Simulation summary

Li2VO3 (Cc, monoclinic), ferromagnetic (100) sheets with alternating magnetization by r²SCANh → net spin moment 0.0 Bohr magnetons per atom
tin ditelluride (Fd-3m, cubic), (001) in-plane biaxial strain of -3% by PBE+D3(BJ) (remark: doubtful) → E_strained − E_unstrained 6.993 meV/atom
Li2TaVO6 (C2/m), on the lattice of Li2TaNbO6 by PBE → calculated smallest direct gap 1.656 eV
ordered W0.75Mo0.25N (Pmm2, orthorhombic), (100) in-plane biaxial strain of +1.6% by PBE → lattice parameter a 2.844 Å, lattice parameter b 5.886 Å, c-axis lattice parameter 5.054 Å, D_calc 13.81 g/cm³, mean nearest-neighbour (NN) spacing 2.189 Å, minimum distance from W to its nearest neighbors 2.156 Å
ZrNi5 (F-43m) by LDA → lattice parameter a 6.540 Å, D_calc 9.134 g/cm³, mean nearest-neighbour (NN) spacing 2.432 Å; vs measured: a = 6.72 Å
SnPbBr4 (P2/m, monoclinic) by r2SCAN → m_e* 0.42 mₑ
lanthanum indate (R-3c, rhombohedral), uniaxial [0001] strain of +2% by r²SCANh → calculated E_g 4.5 eV
MnRu2CoGe2 (P3m1, trigonal) by LAK (remark: doubtful: it includes the strain energy of another functional's geometry) → formation energy per atom -0.2 eV atom⁻¹
La2TiN2S2 (P-6m2, hexagonal) by PBEsol → calculated E_g 0.3 eV
Mn4Zr3Si6 (I4/mmm, tetragonal) by PBE → volume 15 Å^3/atom; vs measured: Mn4Zr3Si6 (P42/mbc): volume 14.41 Å³/atom (diffraction)
AuInSe2 (P3m1, trigonal) by MACE-MPA-0 (machine-learned potential) → shear modulus (VRH average) 4.35 GPa, E_VRH 12.41 GPa, elastic constant C11 65.41 GPa, elastic constant C12 51.43 GPa, elastic constant C13 11.56 GPa, elastic constant C33 27.60 GPa
ordered Sc0.75In0.25N (R-3m, rhombohedral), at 20 GPa by PBEsol → volume 11 Å^3/atom
BiSbSeTe2 (C2/m, monoclinic), ordering with C2/m symmetry, 56% of pairs unlike by HSE03 (remark: doubtful: the gap is so narrow that the bands may be crossed or inverted) → calculated E_g 0.0 eV
Hf3N2O3 (Cmcm, orthorhombic), uniaxial [001] strain of +2.25% by MACE-MPA-0 (machine-learned potential) → E_strained − E_unstrained 4.880 meV/atom, uniaxial normal stress (compression negative) 4.807 GPa
CrTaTe4 (P2/m, monoclinic), uniaxial [010] strain of +1% by rev-vdW-DF2 → density of states N(E) averaged over approximately E_F ± 0.2 eV 0.423 states/eV per atom, spin polarisation of the electronic states near the Fermi level -3.61 %, largest local spin magnetic moment μ_spin 2.680 μB, E_strained − E_unstrained 0.458 meV/atom, uniaxial normal stress (compression negative) 0.597 GPa
gamma-magnesium hydride (Pbcn, orthorhombic), (001) in-plane biaxial strain of -1% by PBE → m_e* 0.52 mₑ